Computed values

r²SCAN+rVV10 run on ordered Mg0.25Hg0.5Cd0.25Te (space group I-4, tetragonal) finished: atomic volume = 34.3 A^3/atom
HSE06 run on In12Sb3AsO28 (space group C2/m) finished: formation energy = -1.51 eV per atom
r²SCAN run on Ti2N (space group Cmcm, orthorhombic) finished: net spin moment = 0.00 μB per atom
r²SCAN run on Cu2SrGeS4 (space group I-42m, tetragonal), neutral Vac_Cu center, Cu-rich finished: defect formation enthalpy ΔH_f = -0.12 eV
r²SCAN+U run on Mn2CoLi3O6 (space group C2, monoclinic) finished: largest atom-resolved magnetic moment = 3.34 μB, volume magnetization μ_0M = 0.00 T, min(E_non-FM) − E_FM = -8 meV per magnetic atom
r²SCANh run on Ca8Ge7PO24 (space group P-1, triclinic) finished: computed E_g = 0.00 eV
r²SCAN run on perovskite BiSrO3, K_i center finished: change in cell volume induced by one extra potassium atom = 28.7 Å3, change in total magnetization of the cell upon insertion of one K atom = 0.00 μB
r²SCAN+rVV10 run on AlS (space group R3m, rhombohedral) finished: net spin moment = 0.00 μB per atom
an estimate of Ce³⁺'s light (PBEsol ΔSCF and a learned potential's force constants, scaled to measurement) run on BaTe4O9 (space group C2/c, monoclinic) finished: estimated Ce³⁺ 5d–4f photoluminescence (PL) energy = 3.11 eV
HSE06 run on Ga4S3 (space group Pnnm, orthorhombic) finished: computed minimum direct band gap = 1.67 eV, computed band gap including spin-orbit coupling = 1.45 eV
derived from a search for surface states (r²SCAN) run on Ba2AuScO4 (space group P4/mmm) (remark: may differ on a face or cut of like energy) finished: fraction of the bulk semilocal band gap retained at the surface = 75 %
r²SCAN+rVV10 run on AgSbBr4 (space group C2/c, monoclinic) finished: ρ = 5.02 g/cm3, E_hull (compound itself excluded from the hull) = 15 meV/atom, cohesive energy = 2.53 eV per atom